First-principles data

compound, symmetry, case, method, remark, computed bandgap energy [eV], expt.
tetragonal Hg3Sn2Se5, I4/mmm, -, HSE06 hybrid DFT, -, 0.00, -
orthorhombic C5H3I2N, Fmm2, "+1.5% uniaxial strain along [100], other dimensions held", LAK, -, 3.47, -
trigonal AsInPbCl6, P312, -, HSE06 hybrid DFT, -, 2.90, -
Cu6Fe2SnS8, P-4m2, +3% biaxial strain in the (001) plane, HSE06 hybrid DFT, not the ground state, 0.00, -
triclinic C8H12S4, P-1, at 1.5 GPa, DFT-LDA, -, 1.28, -
tetragonal Sr2CuO2Cl2, I4/mmm, on the lattice of Ca2CuO2Cl2, WC, -, 0.00, "unstrained Sr2CuO2Cl2 (I4/mmm): optical gap = 2.0 eV (roughly, at the peak of the charge-transfer exciton, at an unstated temperature, from the optical absorption spectrum)"
tetragonal InMnOSe, P4/nmm, -, HSE06 hybrid DFT, -, 0.00, -
naquite (FeSi), -, +3% uniaxial strain along [110], HSE06 hybrid DFT, -, 1.42, "unstrained FeSi (cubic, P213): band gap = 0.06 eV (approximate, below 100 K; gap closes at higher temperature)"
Ir10CuPd, P-6m2, -, TM, -, 0.00, -
orthorhombic IrPtNiSi3, Pmm2, on the lattice of CoPtNiSi3, optB88-vdW, -, 0.00, -
tetragonal SrMgAg5, I-4m2, -1% biaxial strain in the (001) plane, HSE06 hybrid DFT, -, 0.00, -
Pt7LiCu4, Pmm2, on the lattice of Ni7LiCu4, HSE06 hybrid DFT, -, 0.00, -